First-principles data

When Ga3Cu3Ag [I4mm] is calculated with DFT (PBEsol), the cell volume per atom is 14.0 Å³ per atom. When Mo3Ti [Fm-3m] is calculated with SCAN, the cell volume per atom is 15.5 Å³ per atom. When Ag4Au3Mg2 [C2/m] (under an applied pressure of 5 GPa) is calculated with MS-PBEl, the cell volume per atom is 16.5 Å³ per atom. We ran DFT (r2SCAN) on AlZnIr2 [P42/mmc] and found that its cell volume per atom is 13.5 Å³ per atom. We ran SevenNet-0 (machine-learned potential) on Ga5N2P2Sb [R3m] and found that its cell volume per atom is 18.9 Å³ per atom. We ran PBEsol+D3(BJ) on C6H5N3OS [P21] (under an applied pressure of 2 GPa) and found that its cell volume per atom is 8.9 Å³ per atom. Experimentally, C6H5N3OS (P21) at ambient pressure has a volume of 10.86 Å³/atom (diffraction). When YIrGe2 [Cmcm] (at 9 GPa) is calculated with DFT (PBEsol), the cell volume per atom is 17.8 Å³ per atom. We ran GFN1-xTB (tight binding) on ZrW3S7Te [P3m1] (under an applied pressure of 4 GPa) and found that its cell volume per atom is 17.3 Å³ per atom. We ran DFT (LDA) on CHP5O3 [Cc] and found that its cell volume per atom is 13.5 Å³ per atom. When AlNaSiS4 [I-4] is calculated with DFT (r2SCAN), the cell volume per atom is 23.5 Å³ per atom. We ran r2SCAN+rVV10 on MoNbTa2Se8 [Pmm2] and found that its cell volume per atom is 22.0 Å³ per atom. When PdCoSi [P4/nmm] is calculated with MS-B86bl, the cell volume per atom is 13.4 Å³ per atom. When NaGeBiTe3 [P3m1] (-1% [0001] uniaxial strain) is calculated with hybrid DFT (HSE06), the cell volume per atom is 30.7 Å³ per atom. We ran DFT (LDA) on PtVTe4 [P2/m] and found that its cell volume per atom is 24.8 Å³ per atom. When tungsten diarsenide [C2/m] ((100) biaxial strain, ε = -1.2%) is calculated with DFT (r2SCAN), the cell volume per atom is 16.8 Å³ per atom. When LaCaNaBr6 [P3] is calculated with DFT (r2SCAN), the cell volume per atom is 28.3 Å³ per atom.